[r2SCAN meta-GGA] GeIn2Mn2 (P-3m1), (11-20) surface plane: work function = 4.10 eV
[HSE06 hybrid DFT] MgMoO6Te (P21212): calculated least direct gap = 4.27 eV
[r2SCAN meta-GGA] wurtz-stannite Cu2FeSe4Si: depth of absorption at 30.4 nm by TDDFT = 56.7 nm, depth of absorption at 58.4 nm by TDDFT = 18.3 nm, reflectance at 30.4 nm by TDDFT = 0.23 %, reflectance at 58.4 nm by TDDFT = 6.3 %
[Eliashberg theory (on r²SCAN's linear response, with PBEsol's spin-orbit correction)] AsBiPd5 (P4/mmm): Sommerfeld coefficient γ in r2SCAN, with any correction for spin-orbit coupling = 21.67 mJ/(mol K²), superconducting temperature by anisotropic Eliashberg theory in r2SCAN, with any correction for spin-orbit coupling = 2.6 K, electron-phonon coupling λ = 0.69, superconducting temperature by isotropic Eliashberg theory in r2SCAN, with any correction for spin-orbit coupling = 2.2 K, London penetration depth without defects in r2SCAN, with any correction for spin-orbit coupling = 63 nm, coherence length without defects in r2SCAN, with any correction for spin-orbit coupling = 134 nm
[r²SCAN+rVV10] Ac5GeTe4 (I4/m): magnetic moment = 0.00 μB/atom
[r2SCAN meta-GGA] CuIn2Y (I4/mmm): formation energy = -0.45 eV/atom
[r2SCAN meta-GGA] CoGaMnV (P-43m): largest atomic moment = 2.65 μB, magnetisation = 0.01 T, size of the spin polarisation at Fermi level = 70 % [expt.: CoGaMnV (alloy, Fm-3m): saturation moment per atom 0.0925 μB (5 K, magnetization)]
[HSE06 hybrid DFT] HfTe4 (P4/mcc) (remark: without scattering by electrons; metallic, and in good metals electrons carry most of the heat; the lattice part leaves out scattering by electrons, so may be too high): electronic thermal conductivity by Wiedemann Franz at 300 K (r2SCAN) = 9.30 W/(m K), lattice thermal conductivity along a at 300 K by the Boltzmann equation in HSE06 = 2.84 W/(m K), lattice thermal conductivity along b at 300 K by the Boltzmann equation in HSE06 = 2.84 W/(m K), lattice thermal conductivity along c at 300 K by the Boltzmann equation in HSE06 = 4.81 W/(m K), mean lattice thermal conductivity with one isotope of each element at 300 K by the Boltzmann equation in HSE06 = 3.54 W/(m K), lattice thermal conductivity in its best direction at 300 K by the Boltzmann equation in HSE06 = 4.81 W/(m K)
[the Boltzmann equation for a metal (on r²SCAN's electron-phonon coupling, with PBEsol's spin-orbit correction)] rock-salt HfC (Fm-3m), spin-orbit: if heavy: phonon-limited resistivity at 300 K = 14.88 μΩ cm, phonon-limited resistivity at 300 K along the best direction in r2SCAN, with any correction for spin-orbit coupling = 14.88 μΩ cm, ratio of the highest to the lowest resistivity by direction in r2SCAN, with any correction for spin-orbit coupling = 1.00, mean free path of electrons at 300 K in r2SCAN, with any correction for spin-orbit coupling = 25.3 nm, Drude lifetime of the electrons at 300 K in r2SCAN, with any correction for spin-orbit coupling = 28.8 fs [expt.: resistivity 40 μΩ cm (ceramic)]
[r²SCAN+rVV10, from the optical spectrum] Cd11Na3 (Immm), wavelength: 950, thickness: 10: plasma energy of the free electrons = 5.27 eV
[r²SCAN+rVV10] Fe2Zn (P-3m1), (21-30) surface: work function = 4.60 eV
[r2SCAN meta-GGA] Lu6WO12 (R-3), (0001) surface: ionization potential = 6.11 eV
[DFT (PBEsol)] HgPPt5 (P4/mmm): density = 18.32 g/cm³, states at Fermi level = 0.45 per eV per atom
[r2SCAN meta-GGA] HoAlO3 (Pm-3m): volume = 9.9 Å³/atom [expt.: HoAlO3 (Pnma): volume 10.16 Å³/atom (diffraction)]
[r²SCAN+D4] monoclinic As2Te3: calculated band gap = 0.54 eV [expt.: band gap 1.0 eV (monoclinic, 0 K)]
[r2SCAN meta-GGA] Ag4Se2Te (C2/m): electronic permittivity by r2SCAN = 15.34